Calculated properties

DFT (LDA) predicts that the (010) surface of IrPtSi2 in Pmc21 (6.1 Å film) (remark: doubtful: it includes the strain energy of another functional's geometry) has a surface energy of 2.6 J/m2.
DFT-r2SCAN predicts that ordered Cd<sub>0.5</sub>Hg<sub>0.5</sub>S in Pca2<sub>1</sub>, no. 29 has a lattice constant a of 7.249 Å, a lattice constant b of 8.356 Å, a lattice constant c of 6.821 Å, a density of 6.063 g/cm³, a mean distance to the nearest neighbour of 2.551 Å and a shortest distance between two atoms of 2.547 Å.
MACE-MPA-0 (machine-learned potential) predicts that AgLiCl2 in R-3m has a formation energy of -1.2 eV/atom.
r2SCAN+D4 gives an InGa<sub>2</sub>AsSb<sub>2</sub>(11-20) slab in P3m1, no. 156 (8.8 Å film) (remark: doubtful: it includes the strain energy of another functional's geometry) a surface energy of 0.5 J/m2.
PBE+D3 gives InGaSe2 in R3m (remark: doubtful: it includes the strain energy of another functional's geometry) a formation energy of -0.6 eV/atom.
WC predicts that a Pt<sub>2</sub>AuAg(010) slab in C2/m, no. 12 (7.0 Å film) has a work function of 4.7 eV.
MACE-MPA-0 (machine-learned potential) predicts that CdSnSiGeO<sub>7</sub> in P1, no. 1 has a volume of 13 Å³/atom.
DFT-PBEsol predicts that the neutral Ta vacancy in TaNbC in P3m1, no. 156 (27-atom cell) has a density of states within about 0.4 eV of the Fermi level of 0.484 states/eV per atom.
DFT-PBE predicts that a chalcopyrite LiInTe<sub>2</sub>(110) slab (11.5 Å film) has an ionization potential of 5.6 eV.
DFT-PBE predicts that the neutral Cu vacancy (site 1 of 2) in Cu<sub>3</sub>TeS<sub>3</sub>Cl in Cm, no. 8 (under +0.5% of biaxial strain in the (11-20) plane, 32-atom cell, from the pure elements) has a formation energy of 0.5 eV.
DFT-PBE gives B2 MgAu in Pm-3m a lattice constant a of 3.303 Å, a density of 10.19 g/cm³, a mean distance to the nearest neighbour of 2.861 Å and a shortest distance between two atoms of 2.861 Å. When it is measured, a = 3.266 Å (CsCl type (B2)).
WC gives an ordered Ga<sub>0.25</sub>Al<sub>0.75</sub>P<sub>0.25</sub>As<sub>0.75</sub>(010) slab in Cm, no. 8 (10.0 Å film) an ionization potential of 5.3 eV.
DFT-r2SCAN predicts that BaPbHfZrO<sub>6</sub> in Pmmm, no. 47 has a volume of 14 Å³/atom.
DFT-PBEsol predicts that a fcc Ru(111) slab (13.0 Å film) has a surface energy of 2.7 J/m2.
DFT-r2SCAN gives a neutral N vacancy (next to 2 Ti and 4 Zr) in ZrTi2N3 in I4/mmm (30-atom cell) a mean outward shift of the defect site's first shell of neighbours of 0.028 Å and a largest shift of a host atom of 0.059 Å.
HSE06@PBE gives an ordered PbS<sub>0.5</sub>Se<sub>0.5</sub>(110) slab in P4mm, no. 99 (12.3 Å film) an ionization potential of 4.8 eV.
DFT-PBEsol gives neutral antisite In on the Al sublattice in ordered CuIn<sub>0.5</sub>Al<sub>0.5</sub>O<sub>2</sub> in P2/m, no. 10 (32-atom cell, from the pure elements) (remark: doubtful) a formation energy of 3.7 eV.
DFT-PBEsol predicts that In<sub>4</sub>Sn<sub>3</sub>Pb in I-42m, no. 121 has a lattice constant a of 8.289 Å and a lattice constant c of 6.316 Å.
DFT-PBE predicts that ordered InP<sub>0.5</sub>As<sub>0.5</sub> in R3m, no. 160 has a formation energy of -0.2 eV/atom.
DFT-PBEsol predicts that the neutral Mn vacancy in beta-MnO<sub>2</sub> in P4<sub>2</sub>/mnm, no. 136 (24-atom cell) has a mean outward shift of the defect site's first shell of neighbours of 0.126 Å and a largest shift of a host atom of 0.178 Å.
HSE06@PBE gives a CaCl<sub>2</sub>(111) slab in Fm-3m, no. 225 (3.8 Å film) a calculated band gap of 6.3 eV. Experimentally, bulk CaCl2 (Pnnm) has a band gap of 10.5 eV (single crystal, XPS and quantum yield).
DFT-PBEsol predicts that a MnP-type NiSi(001) slab in Pnma, no. 62 (8.3 Å film) has a density of states within about 0.2 eV of the Fermi level of 0.430 states/eV per atom.
AM05 predicts that a Cd-on-In substitution (site 2 of 2) in Sc<sub>2</sub>In<sub>2</sub>AlGaN<sub>6</sub> in Pmm2, no. 25 (1 in 4) (remark: doubtful: it includes the strain energy of another functional's geometry) has a substitution energy of 1.3 eV.
DFT-PBEsol gives a 4H-Cu(0001) slab in P6<sub>3</sub>/mmc, no. 194 (4.1 Å film) a work function of 4.8 eV. Experimentally, Cu (phase not stated) has a work function of 4.59 eV (one particular crystal face).
optB88-vdW gives a 2D sheet of SnO in Pmn2<sub>1</sub>, no. 31 (3 layers) a calculated band gap of 2.0 eV. Experimentally, SnO (P4/nmm) has an optical gap of 4.2 eV (nanostructure, 1 layer, electron energy-loss onset).
PET-OMAD-S (machine-learned potential) predicts that a D019 MoRh<sub>3</sub>(0001) slab (4.4 Å film) has a surface energy of 2.2 J/m2.
DFT-PBE gives LiY3S3Te2 in P-62m a formation energy of -1.4 eV/atom.
DFT-PBE gives an Ag-on-Au substitution in MnAu<sub>2</sub> in I4/mmm, no. 139 (1 in 18) a density of states within about 0.4 eV of the Fermi level of 0.355 states/eV per atom, a spin polarisation near the Fermi level of -5.88 %, a net spin moment of the cell of 35.81 μB and a largest spin moment on one atom of 3.882 μB.
optB88-vdW gives a 2D sheet of 1T-TaS<sub>2</sub> (4 layers) a work function of 5.3 eV. Experiment gives TaS2 (P-3m1) a work function of 5.2 eV.
DFT-PBEsol gives a PdNiGe<sub>2</sub>(100) slab in Pmn2<sub>1</sub>, no. 31 (7.0 Å film) a mean distance to the nearest neighbour of 2.366 Å, a distance between the film's outermost nuclei of 5.251 Å and a shortest distance between two atoms of 2.290 Å.
PBE+D3(BJ) predicts that ordered W<sub>0.25</sub>Mo<sub>0.75</sub>Te<sub>2</sub> in Pm, no. 6 has a calculated band gap of 0.0 eV.
DFT-r2SCAN predicts that neutral antisite Be on the Ir sublattice in LiBeIrCu in F-43m, no. 216 (32-atom cell) has a density of states within about 0.4 eV of the Fermi level of 0.240 states/eV per atom.